| formula | space group | system | theory | remark | net moment [μB per atom] | measured |
|---|---|---|---|---|---|---|
| NiCo2Mo | I-4m2, No. 119 | - | optB86b-vdW | - | 0.31 | - |
| CrSc2F8 | C2/m, No. 12 | - | HISS | - | 0.36 | - |
| Ni3PtCo(11-20) slab | R3m, No. 160 | 6.4 Å thick film | PBEsol | - | 0.88 | - |
| Co2LaSiP | I4mm, No. 107 | - | HSE06 | - | 0.36 | - |
| VSb3Se8 | R-3m | sheet, 1 layer | r2SCAN | - | 0.16 | - |
| EuC2 | I4/mmm | (100) surface, 7.6 Å film | PBEsol | - | 2.25 | - |
| NiSr2O3Cl | - | (100)-oriented slab, ≈8 Å thick, Ni → Co substitution at the outermost Ni sites | PBEsol | - | 0.37 | - |
| MnB4 | Pnnm, No. 58 | - | HSE06 | - | 0.15 | - |
| NiPtCo2Fe2(11-20) slab | P-3m1, No. 164 | 8.1 Å thick film | r2SCAN | - | 1.85 | - |
| AlMnCr(100) slab | I4mm, No. 107 | 5.7 Å thick film | r2SCAN | doubtful: the cell's symmetry or starting geometry may have kept it from a lower structure | 0.18 | - |
| CrHf2N3 | I4/mmm, No. 139 | - | HSE06 | - | 0.50 | - |
| full-Heusler Co2CrGe | - | - | BEEF-vdW | - | 1.00 | - |
| CsMnBiCl6 | P312 | (11-20) surface, 13.7 Å film | r2SCAN | - | 0.56 | - |
| CrNa2KO4(100) slab | I-42m, No. 121 | 11.5 Å thick film | HSE06 | - | 0.12 | - |
| GaCoRuV | F-43m, No. 216 | - | HSE06 | - | 0.25 | GaCoRuV (alloy, Pm-3m): saturation moment per atom = 0.21 μB (5 K, VSM magnetisation isotherm up to 40 kOe) |
| PtNi2Cu3 | P3m1 | (11-20) surface, 5.2 Å film | HSE06 | - | 0.35 | - |
| Cd4FeOTe2Se2 | C2 | - | HSE06 | - | 0.40 | - |
| RhTiCoSe4(010) slab | Cm, No. 8 | 3.5 Å thick film | HSE06 | - | 0.29 | - |
| FeTa5(101) slab | P4/mmm, No. 123 | 12.1 Å thick film | r2SCAN+rVV10 | - | 0.13 | - |
| AlPd8Fe2(001) slab | C2/m, No. 12 | 17.4 Å thick film | PBEsol | - | 0.73 | - |
| Ni3Pt3Co(010) slab | Imm2, No. 44 | 3.6 Å thick film | r2SCAN | - | 0.88 | - |
| ZnMn2C | R3m, No. 160 | - | HSE06 | - | 1.30 | - |
| EuFCl(100) slab | P4/nmm, No. 129 | 4.0 Å thick film | HSE06 | - | 2.33 | - |
| Cu3AgNi | R3m, No. 160 | - | r2SCAN+rVV10 | - | 0.08 | - |